[r²SCAN] orthorhombic Mn₂TiTe₄ (#65): V/N = 27.1 Å^3/atom
[HSE] monoclinic BaMnFe₃O₇ (#5): V/N = 13.2 Å^3/atom
[r²SCAN] orthorhombic Zn₃(PO₄)₂ (trizinc diphosphate) (#41): V/N = 11.8 Å^3/atom [expt.: Zn3(PO4)2 (C2/c): volume 12.80 Å³/atom (diffraction)]
[r²SCAN] monoclinic NaAg₂F₆ (#15): V/N = 14.1 Å^3/atom
[r2SCAN+rVV10] monoclinic SnSb₂O₇ (#14): V/N = 11.6 Å^3/atom
[r²SCAN] tetragonal Ba₃Gd₂O₇ (#139): V/N = 17.8 Å^3/atom
[r²SCAN] monoclinic Ca₃WInAs₅ (#8): V/N = 25.1 Å^3/atom
[GGA-PBEsol] MnP-type platinum monogermanide: V/N = 16.2 Å^3/atom [expt.: volume 16.14 Å³/atom (diffraction)]
[r²SCAN] CoPd5In9 (P31m): V/N = 19.6 Å^3/atom
[r²SCAN] trigonal Ni₂AlZr₂N₅ (#156): V/N = 13.1 Å^3/atom
[r2SCAN+rVV10] monoclinic La₂FeRhTe₆ (#13): V/N = 28.3 Å^3/atom
[r2SCAN+rVV10] triclinic ZnAl₂GeSe₆ (#1): V/N = 24.6 Å^3/atom
[r²SCAN] rhombohedral Rh₄Zn₃Sn (#166): V/N = 14.1 Å^3/atom
[r2SCAN+U] NiCoScF7 (P21/c): V/N = 12.7 Å^3/atom
[r2SCAN+rVV10] monoclinic InAlSnO₄ (#11): V/N = 13.0 Å^3/atom
[r2SCAN+rVV10] Ba2GeO3 (P21/c): V/N = 18.9 Å^3/atom
[r²SCAN] orthorhombic MnScN₂ (#59): V/N = 10.4 Å^3/atom
[r2SCAN+rVV10] triclinic YPSe₃ (#2): V/N = 25.4 Å^3/atom
[r²SCAN] TiNb2O6 (P321): V/N = 11.2 Å^3/atom
[r²SCAN] TiNb2Mn4Al (P4/mmm): V/N = 15.1 Å^3/atom
[r²SCAN] YCoSi (P4/nmm): V/N = 17.5 Å^3/atom
[r2SCAN+rVV10] WAs2 (C2/m): V/N = 16.9 Å^3/atom
[r²SCAN] triclinic Mg₂Ni₅Mn₄Al₂Ge₅O₂₄ (#1): V/N = 10.3 Å^3/atom
[r²SCAN] monoclinic Ag₃ScZrTe₅ (#11): V/N = 26.9 Å^3/atom
[r²SCAN] rhombohedral La₄Co₃Ru (#166): V/N = 27.1 Å^3/atom
[r²SCAN] MgFe3Ni3P4 (P-6m2): V/N = 11.9 Å^3/atom
[r2SCAN+U] rhombohedral FeSiP₃O₁₁ (#167): V/N = 12.3 Å^3/atom [expt.: volume 12.10 Å³/atom (diffraction)]
[r2SCAN+U+rVV10] CuCoO(AsO4) (P-1): V/N = 10.5 Å^3/atom
[r²SCAN] LiTaO2 (R3m): V/N = 9.6 Å^3/atom
[r2SCAN+rVV10] orthorhombic InNbTe₃ (#62): V/N = 28.8 Å^3/atom
[r²SCAN] triclinic CuAl₃Te₅ (#1): V/N = 30.1 Å^3/atom
[r²SCAN] hexagonal Sc₃AlC₂OF₂ (#186): V/N = 12.0 Å^3/atom